Calculated properties

Within r²SCAN, TaGa3 in I4/mmm is found to have an average volume per atom of 15.6 Å3/atom. When it is measured, the volume is 16.05 Å³/atom (diffraction).
LaIn3 in Pm-3m was studied in GGA-PBEsol, where its average volume per atom equals 26.0 Å3/atom.
Within GGA-PBE, C15 TaV2 in No. 227 (under 4 GPa pressure) is found to have an average volume per atom of 14.9 Å3/atom. In the lab, TaV2 (Fd-3m) at ambient pressure shows a volume of 15.29 Å³/atom (diffraction).
Within GGA-PBEsol, Al in Fm-3m (-1.5% biaxial strain in the (001) plane) (remark: doubtful: the k-mesh, or the interpolation on it, may be too coarse) is found to have a ρ of 2.812 g/cm3, a mean nearest-neighbor separation of 2.796 Å, a minimum first-shell distance around Al of 2.796 Å, a largest Al–ligand distance in the first coordination shell of 2.839 Å and a lattice strain perpendicular to the (001) planes of 1.512 %. Experimentally, unstrained Al (fcc, Fm-3m) has a density of 2.7 g/cm³.
Within GGA-PBEsol, GaSb ((001) in-plane biaxial strain of +1%) is found to have a bulk modulus B0 of 49 GPa. Experiment gives unstrained GaSb (F-43m) a bulk modulus of 57 GPa.
PtCu2Al in Fm-3m was studied in GGA-PBEsol (remark: without LO-TO splitting), where its maximum zone-center phonon frequency (no LO-TO splitting) equals 260 1/cm.
Within GGA-PBEsol, GaBAs2 in R3m is found to have a bulk modulus B0 of 92 GPa.
Within revPBE, Ag2Cd in No. 166 is found to have a density of states within about 0.2 eV of the Fermi energy of 0.292 states/eV per atom.
Within GGA-PBEsol, TaNb in No. 129 (using the TaMo cell parameters) is found to have a mean nearest-neighbor separation of 2.764 Å and an average distance from the Nb site to its 8 nearest neighbors of 2.764 Å.
rutile-type RuO2 was studied in GGA-PBEsol, where its c-axis resistivity–mean free path product equals 10.84 10⁻¹⁶ Ω m².
NaCl-type SnAs (under 4.5 GPa pressure) was studied in r²SCAN (remark: without LO-TO splitting), where its maximum zone-center phonon frequency (no LO-TO splitting) equals 109 1/cm.
Within GGA-PBEsol, antiperovskite La3InN is found to have a direction-averaged Drude plasma frequency of 3.601 eV, an orientation-averaged ρλ product of 19.02 10⁻¹⁶ Ω m², a Voigt-Reuss-Hill Poisson ratio ν_VRH of 0.239, a polycrystalline longitudinal sound velocity of 4.357 km s⁻¹, an isotropic aggregate VS of 2.551 km s⁻¹ and an elastic Debye temperature θD of 284.3 K.
Within GGA-PBEsol, L12 ScGa3 ((111)-plane biaxial strain: -2.25%, cell clamped out of plane) (remark: doubtful) is found to have an electron-phonon coupling strength λ of 0.436. In experiments on unstrained ScGa3 (Pm-3m), the electron–phonon coupling constant is 0.45 (by McMillan's formula, inverted McMillan formula from Tc and the Debye temperature).
Within GGA-PBEsol, α-GeTe in R3m is found to have an isotropic shear modulus μ (Hill approximation) of 33.51 GPa, a Young's modulus E in the Hill approximation of 80.28 GPa, a stiffness matrix element C11 of 106.8 GPa, a stiffness matrix element C12 of 18.85 GPa and a stiffness matrix element C13 of 25.97 GPa. In experiments on it, the shear modulus is 20 GPa (resonant ultrasound spectroscopy at room temperature) and the Young's modulus is 50.9 GPa (resonant ultrasound spectroscopy at room temperature).
WMoN in No. 160 was studied in r²SCAN, where its average volume per atom equals 12.0 Å3/atom.
Within RPBE, VTaCO in No. 187 is found to have a density of states within about 0.2 eV of the Fermi energy of 0.659 states/eV per atom and a ⟨vF⟩ of 3.091 10⁵ m/s.
δ′-NbN in No. 194 was studied in GGA-PBEsol, where its density of states within about 0.2 eV of the Fermi energy equals 0.202 states/eV per atom, its ⟨vF⟩ equals 4.745 10⁵ m/s, its isotropic shear modulus μ (Hill approximation) equals 209.7 GPa, its Young's modulus E in the Hill approximation equals 522.5 GPa, its stiffness matrix element C11 equals 616.4 GPa and its stiffness matrix element C12 equals 230.2 GPa. Experimentally, NbN (hexagonal epsilon, P63/mmc) has a shear modulus of 201 GPa (ceramic, 300 K, ultrasonic measurements). Experimentally, NbN (hexagonal) has a Young's modulus of 480 GPa.
Within GGA-PBEsol, CaO (under 12 GPa pressure) is found to have a bulk modulus B0 of 166 GPa. In the lab, CaO (Fm-3m) at ambient pressure shows a bulk modulus of 117 GPa.
Mo in Im-3m (at 5 GPa) was studied in AM05, where its density of states within about 0.2 eV of the Fermi energy equals 0.610 states/eV per atom, its ⟨vF⟩ equals 8.153 10⁵ m/s, its direction-averaged Drude plasma frequency equals 9.047 eV and its orientation-averaged ρλ product equals 5.707 10⁻¹⁶ Ω m². Measurements on Mo (Im-3m) find a product of resistivity and mean free path of 7.7 10⁻¹⁶ Ω m² (film, 295 K, by Fuchs' model, Fuchs-Sondheimer fit of resistivity against thickness). Measurements on Mo (Im-3m) at ambient pressure find a plasma energy of 5.78 eV (from infrared Drude fit, optical).
NbRuPtTi in No. 99 was studied in GGA-PBEsol, where its lowest ω_opt(Γ) (< 0 if imaginary) equals 91.34 1/cm, its e-ph resistivity at 300 K (I ∥ ab) equals 24.32 μΩ·cm, its c-axis ρe-ph at 300 K equals 51.71 μΩ·cm, its electron-phonon coupling strength λ equals 0.396 and its electron mean free path (EMFP) at 300 K equals 10.82 nm.
Within PBE+D3(BJ), GaAlO3 in No. 160 ((0001) in-plane biaxial strain of +1%) is found to have a bulk modulus B0 of 93 GPa.
Ir was studied in GGA-PBEsol, where its electron-phonon coupling strength λ equals 0.396 and its electron mean free path (EMFP) at 300 K equals 9.122 nm. Experiment gives Ir (Fm-3m) an electron–phonon coupling constant of 0.34 (by McMillan's formula, from Tc and Debye temperature with mu* = 0.13).
Within PBE0, GeSi2 in No. 156 is found to have a calculated energy band gap of 1.96 eV.
L12 ZrAl3 in No. 221 was studied in GGA-PBEsol, where its ρ equals 4.244 g/cm3, its mean nearest-neighbor separation equals 2.877 Å, its lattice parameter along the a axis equals 4.069 Å and its average distance from the Zr site to its 12 nearest neighbors equals 2.877 Å. When ZrAl3 (Pm-3m) is measured, a = 4.05 Å (L12 (Cu3Au type), metastable phase). When ZrAl3 (tetragonal, I4/mmm) is measured, the density is 4.1 g/cm³.